Simulation summary

Compound & Symmetry & System & measured & Functional & Result \\
\hline
orthorhombic BaTiO$_3$ & Amm2 & +2.4% biaxial strain in the (001) plane, other dimensions held & unstrained BaTiO3 (tetragonal, P4mm): smallest direct gap 3.05 eV (single crystal, 298 K, from k^2 extrapolation, optical absorption edge) & DFT-PBEsol & theoretical smallest direct gap 2.641 eV \\
Lu2GaAlO6 & R3 & - & - & HSE06@PBE & theoretical smallest direct gap 6.444 eV \\
monoclinic Pb$_7$Se$_6$Te & C2/m & - & - & hybrid DFT (HSE06) & theoretical smallest direct gap 0.760 eV \\
spinel In$_2$CdS$_4$ & - & - & smallest direct gap 2.47 eV (300 K, photovoltaic effect) & HSE06@PBE & theoretical smallest direct gap 2.519 eV \\
triclinic CdSnSiGeO$_7$ & P1 & - & - & BLYP & theoretical smallest direct gap 2.488 eV \\
rutile FeF2 & P42/mnm & +1% uniaxial strain along [001] & unstrained FeF2 (P42/mnm): ordered moment 4 μB (for Fe, 23 K) & r²SCAN0 & theoretical smallest direct gap 4.853 eV; largest spin moment on one atom 3.762 μB \\
trigonal InGa$_3$Se$_4$ & P3m1 & +2.4% uniaxial strain along [11-20], other dimensions held & - & HSE06+D3(BJ) & theoretical smallest direct gap 1.150 eV \\
trigonal Li$_2$SnN$_2$ & P$\bar{3}$m1 & +3.38% shear strain between [0001] and [1-100] & - & PBE0 & theoretical smallest direct gap 4.131 eV \\
cubic MgTe & F$\bar{4}$3m & - & band gap 3.67 eV (2 K) & HSE06@PBE & theoretical smallest direct gap 3.240 eV \\
GaN & - & +3% biaxial strain in the (11-20) plane & unstrained GaN (P63mc): band gap 3.4 eV (bulk) & GW (G0W0@PBE) & theoretical smallest direct gap 2.486 eV \\
ZnAl$_2$O$_4$ spinel & Fd$\bar{3}$m & -2.4% biaxial strain in the (001) plane, other dimensions held & - & HSE06@PBE & theoretical smallest direct gap 6.111 eV \\
tetragonal AlAsO$_4$ & I$\bar{4}$ & -1% uniaxial strain along [001] & - & r²SCAN+D3(BJ) & theoretical smallest direct gap 5.187 eV \\
tetragonal BaSrO$_2$ & P4/mmm & at 3 GPa & - & HSE06@PBE & theoretical smallest direct gap 3.603 eV \\
orthorhombic SnGeO$_4$ & Cmmm & - & - & GW (G0W0@PBE) & theoretical smallest direct gap 2.093 eV \\
monoclinic MgZnO$_2$ & Pm & - & MgZnO2 (alloy, P63mc): band gap 4.5 eV (film) & DFT (LDA) & theoretical smallest direct gap 1.822 eV \\
WMoSe$_4$ & - & freestanding sheet, -2% biaxial strain in its plane & - & SCAN & theoretical smallest direct gap 1.626 eV \\
monoclinic Tl$_6$ClBr$_5$ & C2/m & - & - & DFT-PBEsol & theoretical smallest direct gap 1.594 eV \\
cubic Rb$_2$TiCl$_6$ & Fm$\bar{3}$m & on the lattice of Rb2ZrCl6 & - & hybrid DFT (HSE06) & theoretical smallest direct gap 3.579 eV \\
RbK5Cl6 & C2/m & - & - & PBE0 & theoretical smallest direct gap 7.222 eV \\
corundum-type Ga$_2$O$_3$ & - & +1% uniaxial strain along [0001] & unstrained Ga2O3 (α (corundum), R-3c): smallest direct gap 5.3 eV & HSE06@PBE & theoretical smallest direct gap 4.529 eV \\
cubic Al$_3$GaN$_4$ & Pm$\bar{3}$m & at 9 GPa & Al3GaN4 (alloy, P63mc): band gap 5.2 eV (film, doped, 295 K, photoluminescence) & DFT (LDA) & theoretical smallest direct gap 2.032 eV \\
wurtzite CdTe & - & - & CdTe (P63mc): band gap 1.47 eV (film, UV-Vis absorption) & DFT-PBEsol & theoretical smallest direct gap 0.684 eV \\
monoclinic MgCd$_2$ZnTe$_4$ & Cm & +0.5% uniaxial strain along [001] & - & HSE06@PBE & theoretical smallest direct gap 1.722 eV \\
Bi4O3S3 & C2 & - & - & PBE+D3(BJ) & theoretical smallest direct gap 1.191 eV \\
YInF6 & P4/mmm & +0.75% biaxial strain in the (110) plane & - & HSE06@PBE & theoretical smallest direct gap 7.188 eV \\
monoclinic Na$_2$NiO$_2$ & P2$_1$/m & - & - & vdW-DF-cx & theoretical smallest direct gap 0.844 eV \\
Hf2SrBaO6 & P4/mmm, #123 & - & - & WC & theoretical smallest direct gap 3.789 eV \\
tetragonal Ba$_4$As$_2$O & I4/mmm & on the lattice of Ba4Sb2O & - & HSE06@PBE & theoretical smallest direct gap 1.413 eV \\
InP & - & -1% uniaxial strain along [111] & unstrained InP (zincblende, F-43m): band gap 1.34 eV (300 K) & hybrid DFT (HSE06) & theoretical smallest direct gap 1.260 eV \\
lonsdaleite Si & - & - & Si (phase not stated): smallest direct gap 3.4 eV (4 K) & hybrid DFT (HSE06) & theoretical smallest direct gap 1.850 eV \\
6H-ZnS & P6$_3$mc & -4.5% biaxial strain in the (0001) plane & unstrained ZnS (6H, P63mc): band gap 3.84 eV & PBE+D3(BJ)+U & theoretical smallest direct gap 2.328 eV \\
Zr3N4 & I-43d & - & Zr3N4 (cubic Th3P4 type, I-43d): band gap 1.6 eV (direct; spectroscopy combined with theory, soft X-ray spectroscopy) & PBE0 & theoretical smallest direct gap 3.437 eV \\